First-principles data

| Compound | Symmetry | Case | Theory | Remark | EA [eV] | experiment |
|---|---|---|---|---|---|---|
| As2SSe2 | Cm | two-dimensional structure, 2 layers | DFT (LDA) | doubtful | 4.35 | - |
| calcium cadmium arsenide CaCd2As2 | P-3m1 | (11-20) surface plane, 4.5 Å film | MS2 | - | 3.57 | - |
| α-cristobalite-like CO2 (101) | - | 9.9 Å film | DFT-PBE | - | 4.71 | - |
| AgO4I | I-42m | (100) surface, 10.4 Å film | hybrid DFT (HSE06) | - | 6.03 | - |
| zinc tin nitride ZnSnN2 | Pca21 | (100) surface plane, 14.8 Å film | PBE+D3(BJ) | - | 5.06 | - |
| yttrium oxide Y2O3 | R-3c | (0001) surface plane, 7.6 Å film | DFT-PBE | - | 1.37 | Y2O3 (Ia-3): electron affinity = 1.84 eV |
| BiScSeTe2 | - | sheet | DFT-PBEsol | - | 4.73 | - |
| magnesium zinc oxide MgZn4O5 | I4/mmm | (110) surface plane, 8.5 Å film | DFT (r2SCAN) | - | 3.38 | Zn0.8Mg0.2O (P63mc): electron affinity = 3.7 eV (film, UPS and UV-vis Tauc gap) |
| SnSeS (110) | Imma | 8.0 Å film | DFT-PBE | - | 5.05 | - |
| Sb3N5 (001) | Cmcm | 10.4 Å film | DFT-PBEsol | - | 5.53 | - |
| lead beryllium magnesium sulfide Pb2Be2MgS5 | C2/m | (100) surface plane, 19.3 Å film | DFT-PBEsol | - | 5.01 | - |
| Sn2SSe | Pmc21 | two-dimensional structure, 3 layers | HSE06@PBE | doubtful | 3.50 | - |
| In2TeSe | R3m | sheet, 3 layers | HSE06@PBE | doubtful | 4.09 | - |
| Ge2SSe | Pm | two-dimensional structure, 1 layer | DFT (LDA) | - | 3.67 | - |
| wurtzite MgO (10-10) | - | 8.6 Å film | DFT-PBEsol | - | 2.63 | MgO (Fm-3m): electron affinity = 1 eV |
| Sn2Pt2Se7S | - | sheet | HSE06@PBE | doubtful: the reference from which the result counts may be unsound | 4.34 | - |
| indium aluminum selenide InAlSe2 | - | two-dimensional structure | DFT-PBE | - | 4.16 | - |
| BiSb3Se2Te4 | Pm | sheet, 1 layer | HSE06@PBE | - | 4.08 | - |
| litharge (PbO) | - | two-dimensional structure, 2 layers | PBE0@PBE | - | 1.67 | - |
| rutile (TiO2) | - | (100) surface plane, 4.6 Å film | DFT-PBE | - | 4.69 | TiO2 (rutile, P42/mnm): electron affinity = 4 eV |
| rock-salt PbSe | Fm-3m | (110) surface, 19.8 Å film | DFT (LDA) | - | 4.59 | PbSe (Fm-3m): electron affinity = 4.2 eV |
| gallium aluminum phosphide GaAlP2 | R3m | (11-20) surface plane, 5.8 Å film | PBE+D3(BJ) | - | 5.04 | - |
| WSSe | R3m | two-dimensional structure, 1 layer | PBE+D3(BJ) | doubtful | 3.23 | - |
| Li4NH (001) | I41/a | 12.3 Å film | DFT (r2SCAN) | - | 1.17 | - |
| ScSb3Se2Te4 | - | Ti_Sb center (site 2 of 3) in a sheet, 1 in 6 | DFT-PBE | doubtful | 4.15 | - |
| Sn2GeSSe5 | Cm | sheet, 3 layers | DFT (r2SCAN) | doubtful | 5.59 | - |
| 3C-SiC (110) | - | 10.8 Å film, hydrogen-capped | DFT-PBE | - | 3.26 | - |
| B2 CsH (110) | - | 5.4 Å film | HSEsol | - | 0.64 | - |
| indium gallium telluride InGaTe5 | I-4 | (100) surface plane, 11.9 Å film | DFT (LDA) | - | 4.59 | - |
| vacancy-ordered double perovskite Cs2ZrI6 (111) | - | 20.0 Å film | HSE06@PBE | - | 3.09 | - |
| alpha-cristobalite SiO2 (001) | P43212 | 12.0 Å film | DFT (LDA) | - | 4.46 | SiO2 (amorphous): electron affinity = 0.9 eV (300 K, approximate) |
| TiSiN2O (010) | Cc | 11.6 Å film | DFT (r2SCAN) | - | 3.16 | - |